First-principles data

* TiAgPt₂ (P-6m2): DFT (r2SCAN) formation energy -0.5 eV per atom
* graphite (C) (P6₃/mmc), (0001) plane strained biaxially by +1.2%: rev-vdW-DF2 shear modulus (Hill average) 120.6 GPa, Young's modulus (Hill average) 282.6 GPa, elastic constant C11 984.8 GPa, elastic constant C12 140.4 GPa, elastic constant C13 -10.98 GPa, elastic constant C33 41.80 GPa [experimental value: unstrained C (graphite, P63/mmc): shear modulus = 9.7 GPa (polycrystal, 298 K, isotropic graphite, extrapolated to zero porosity), Young's modulus = 1000 GPa (single crystal, whisker, tensile along whisker axis), C11 = 1060 GPa (velocity of sound), C12 = 180 GPa (300 K), C13 = 15 GPa (single crystal, 293 K), C33 = 36.5 GPa (velocity of sound)]
* tetragonal YC₂: DFT-PBEsol lattice constant a 3.624 Å, lattice constant c 6.150 Å, density 4.644 g/cm³, mean distance to the nearest neighbour 1.675 Å [experimental value: a = 3.661, c = 6.173 Å, density = 4.58 g/cm³ (X-ray density)]
* W₂CSi (P-6m2): DFT (r2SCAN) resistivity at 300 K 20 μΩ cm
* CaCN₂ (R-3m), (0001) plane strained biaxially by -0.75%: PET-MAD-S 1.6 (machine-learned potential) (remark: without LO-TO splitting) highest zone-center phonon frequency 1997 cm⁻¹ [experimental value: unstrained CaCN2 (R-3m): highest zone-centre phonon = 2031 cm⁻¹ (powder, IR absorption)]
* LuAuGe (P6₃mc): DFT-PBEsol volume 19 Å³ per atom [experimental value: volume = 19.68 Å³/atom (diffraction)]
* Ti₄Al₂CN (P-3m1): DFT (LDA) density of states within about 0.2 eV of the Fermi level 0.451 states/eV per atom
* rock-salt ScS (Fm-3m), +0.75% uniaxial strain parallel to [110]: DFT-PBEsol theoretical band gap 0.0 eV [experimental value: unstrained ScS (Fm-3m): band gap = 0 eV (metallic, no gap)]
* 2H-SiC, (0001) plane strained biaxially by +0.8%: DFT-PBEsol volume 11 Å³ per atom [experimental value: unstrained SiC (P63mc): volume = 10.34 Å³/atom (diffraction)]
* Y₂BiAs (P4/mmm): PET-OMAD-S (machine-learned potential) shear modulus (Hill average) 39.14 GPa, Young's modulus (Hill average) 97.58 GPa, highest zone-centre vibration of the computed cell 190.0 cm⁻¹, energy of mixing from YAs and YBi in the Fm-3m structure 89.75 meV/atom, Poisson's ratio (Hill average) 0.246, longitudinal speed of sound in a polycrystal 4.058 km/s
* B19 WIr: DFT-PBEsol density of states within about 0.2 eV of the Fermi level 0.603 states/eV per atom, mean Fermi velocity 5.888 10⁵ m/s, Drude plasma energy (mean over directions) 6.720 eV, resistivity times mean free path, ρλ (mean over directions) 7.297 10⁻¹⁶ Ω m²
* ZrNbC₂ (P4/mmm): DFT-PBEsol bulk modulus 276 GPa
* Ti₂TaAl₅ (P4/mmm): DFT (r2SCAN) volume 16 Å³ per atom
* half-Heusler ScPdSb, at 3 GPa: DFT-PBEsol theoretical smallest direct gap 1.252 eV
* TaHf₂C₃ (P-3m1): PET-OMat-S (machine-learned potential) bulk modulus 255 GPa
* GaBAs₂ (R3m), (0001) plane strained biaxially by -2.25%: DFT-PBEsol bulk modulus 105 GPa
* AuAg₂In (P-3m1): LAK (remark: doubtful) density of states within about 0.2 eV of the Fermi level 0.335 states/eV per atom, mean Fermi velocity 9.057 10⁵ m/s
* AlSb (F-43m): PBE+D3 volume 30 Å³ per atom [experimental value: volume = 28.86 Å³/atom (diffraction)]
* Sr3MgO4 (Pm-3m): rigid-ion Morse (force field) shear modulus (Hill average) 46.74 GPa, Young's modulus (Hill average) 118.2 GPa, Poisson's ratio (Hill average) 0.264, longitudinal speed of sound in a polycrystal 5.594 km/s, transverse speed of sound in a polycrystal 3.166 km/s, elastic Debye temperature 419.3 K
* InAlP₂ (P3m1), (0001) plane strained biaxially by -4.5%: DFT-PBEsol longitudinal speed of sound in a polycrystal 6.053 km/s, transverse speed of sound in a polycrystal 3.031 km/s, elastic Debye temperature 365.2 K
* Ir, [001]–[110] shear strain: +5.4%: DFT (r2SCAN) resistivity at 300 K 5 μΩ cm [experimental value: unstrained Ir (Fm-3m): resistivity = 4.71 μΩ cm (wrought metal)]
* ZnSe, -1% uniaxial strain parallel to [111]: DFT-PBEsol lattice constant a 5.621 Å, density 5.400 g/cm³, mean distance to the nearest neighbour 2.428 Å, shortest distance from Se to its first shell of neighbours 2.428 Å, longest distance from Se to its first shell of neighbours 2.436 Å, mean transverse strain 0.254 % [experimental value: unstrained ZnSe (F-43m): a = 5.67 Å (298 K), density = 5.266 g/cm³]
* alpha-Sn (Fd-3m), +1.6% biaxial strain in the (110) plane, other dimensions held: GFN1-xTB (tight binding) energy relative to the unstrained cell 7.296 meV/atom, mean in-plane stress, positive in tension 2.026 GPa
* defect chalcopyrite ZnIn₂Se₄: DFT (LDA) volume 25 Å³ per atom [experimental value: volume = 26.60 Å³/atom (diffraction)]
* Ca₃NTl (Pm-3m): HSE03 theoretical band gap 0.0 eV
* sphalerite (ZnS), -0.8% uniaxial strain parallel to [111]: PW91 theoretical band gap 2.0 eV [experimental value: unstrained ZnS (sphalerite, F-43m): band gap = 3.6 eV (at Γ)]
* ScAuGe (P6₃mc): DFT-PBEsol (remark: doubtful) resistivity from phonons at 300 K (in the basal plane) 41.87 μΩ cm, resistivity from phonons at 300 K (along c) 121.5 μΩ cm, electron-phonon coupling constant λ 0.282, electrons' mean free path at 300 K 48.12 nm [experimental value: resistivity = 60 μΩ cm (polycrystal, 300 K)]
* Ir₂CuAl (P3m1): PET-OMat-S (machine-learned potential) (remark: without LO-TO splitting) highest zone-center phonon frequency 342 cm⁻¹
* AlN, at 6 GPa: PET-OMAD-S (machine-learned potential) volume 10 Å³ per atom [experimental value: AlN (P63mc) at ambient pressure: volume = 10.43 Å³/atom (diffraction)]
* B2 IrAl (Pm-3m): DFT-PBE (remark: doubtful) density of states within about 0.2 eV of the Fermi level 0.263 states/eV per atom
* TiHfCN (P4/mmm): DFT-PBEsol formation energy -1.4 eV per atom
* D022-TiGa₃ (I4/mmm): DFT (r2SCAN) resistivity times mean free path, ρλ (in the basal plane) 14.00 10⁻¹⁶ Ω m², resistivity times mean free path, ρλ (along c) 15.23 10⁻¹⁶ Ω m²